Calculations on SnCo4Zr [F-43m] with r²SCAN yield a magnetization M of 1.0 Bohr magnetons per atom.
With r²SCAN, we obtain for V13Sc6C18 [R-3] a calculated electronic band gap of 0.0 eV.
Calculations on ZrSc3N4 [I4/mmm] with r²SCAN yield a volume per atom of 12 Å^3/atom.
With r²SCAN, we obtain for YFe11Ga [P4/nmm] a density of 7.28 g/cm^3, an energy relative to competing phases of 45 meV/atom, a cohesive energy (E_coh) of 4.56 eV atom⁻¹ and a total density of states (TDOS) at E_F of 0.73 per eV per atom.
Calculations on NaCl-type ThC with r²SCAN yield a density of 10.51 g/cm^3, an energy relative to competing phases of -2 meV/atom, a cohesive energy (E_coh) of 7.19 eV atom⁻¹ and a total density of states (TDOS) at E_F of 0.40 per eV per atom. Experimentally, it has a density of 10.62 g/cm³ (B1) and a cohesive energy of 7.35 eV per atom (cubic, atomization energy from thermochemical data at 298 K).
Calculations on ordered Rb0.5K0.5CuSe [P-3m1] with the study of doping limits (r2SCAN, against HSE06's band edges) yield a p-type pinning level E_pin − E_VBM of -1.12 eV and an n-type Fermi-level limit below E_C of 0.84 eV.
Calculations on Ag4AuRu3S8O32 [P-1] with r²SCAN yield a volume per atom of 13 Å^3/atom.
Calculations on the (0001) surface of Sb7Te [P3m1] with r2SCAN+rVV10 yield a specific surface energy of 0.3 J m-2.
With r²SCAN, we obtain for alpha-Bi2O3 [P21/c] a magnetization M of 0.0 Bohr magnetons per atom.
With HSE, we obtain for AgScS2 [P3m1] a calculated lowest direct bandgap of 3.09 eV and a calculated E_gap with SO coupling of 2.54 eV.
Calculations on Sn11Ge12TeO48 [Cmmm] with B3LYP yield a calculated electronic band gap of 1.9 eV.
With r2SCAN+U, we obtain for CaVO(PO4) [C2/c] a volume per atom of 11 Å^3/atom.
With HSE06+D3, we obtain for BAs [R3m] a calculated electronic band gap of 1.8 eV. Measurements on BAs (zincblende, F-43m) find a band gap of 1.82 eV.
Calculations on Nb2O5 [I4/m] with r²SCAN yield a volume per atom of 16 Å^3/atom. As measured, Nb2O5 (C2/c) has a volume of 11.91 Å³/atom (diffraction).
With HSE, we obtain for AlLa3O6 [Pnma] a magnetization M of 0.0 Bohr magnetons per atom.
Calculations on the (10-13) surface of Mo2Tc2C3 [P-6m2] with r²SCAN yield a specific surface energy of 3.4 J m-2.
With DD-r2SCANH with spin-orbit coupling, we obtain for SbAsSeS2 [P21] a DD-r2SCANH minimum direct gap minus fundamental gap of 0.14 eV.
Calculations on NaCa3SbO6 [R-3c] with r²SCAN yield a magnetization M of 0.0 Bohr magnetons per atom.
Calculations on AuWTa2(211) [P42/mmc] with r²SCAN (remark: on (211), O next to Ta, H to Au and Ta) yield a ΔE‡_diss(H2O*, r²SCAN) of 0.32 eV, a r2SCAN energy of H2O fragments coadsorbed on neighboring sites of -2.19 eV and a DFT-r2SCAN transition-state energy for bond cleavage in H2O of -0.93 eV.
Calculations on V2Be2O7 [P-1] with r2SCAN+rVV10 yield a modulus of elasticity in shear of 57 GPa and an E-modulus of 145 GPa.
With r²SCAN, we obtain for Ag32TlLi7F40(010) [P1] (remark: may be polar) a specific surface energy of 0.5 J m-2.
With r²SCAN, we obtain for a neutral v_Pd center in In2PtPd [Fm-3m] (Pd-rich limit) a formation energy of 0.3 eV.
Calculations on GdLiSi2N4 [Pc] with r²SCAN (remark: the magnetic order is undecided) yield a magnetization M of 0.0 Bohr magnetons per atom.
With r2SCAN+U, we obtain for NiMgO2 [Pm] an E_f of -1.9 eV atom⁻¹.
Calculations on Mo2MnMgO8(11-2) [C2/m] with r2SCAN+U yield a specific surface energy of 0.5 J m-2.
Calculations on GaBa3N3 [P63/m] with r²SCAN yield a high-frequency dielectric constant ε_∞ (r2SCAN) of 6.81.
With r²SCAN, we obtain for the (211) surface of Mg3Pt17Ga4 [Pmmm] a specific surface energy of 1.8 J m-2.
With r²SCAN, we obtain for RhHfAs [P63mc] a density of 11.01 g/cm^3, a cohesive energy (E_coh) of 5.88 eV atom⁻¹ and a total density of states (TDOS) at E_F of 0.009 per eV per atom.
Calculations on Co4FeMn3As2(001) [I4/mmm] with r²SCAN yield a vacuum work function of 3.9 eV.
With r2SCAN+rVV10, we obtain for Y3Sr2O3N2 [I4/mmm] a magnetization M of 0.0 Bohr magnetons per atom.
With HSE, we obtain for ordered PtSb0.5P1.5 [P21] a calculated lowest direct bandgap of 1.40 eV and a calculated E_gap with SO coupling of 0.65 eV.
Calculations on Nb10Si6P [P-31m] (without spin polarization) with r²SCAN yield a density of 6.94 g/cm^3, a cohesive energy (E_coh) of 6.38 eV atom⁻¹ and a total density of states (TDOS) at E_F of 0.539 per eV per atom.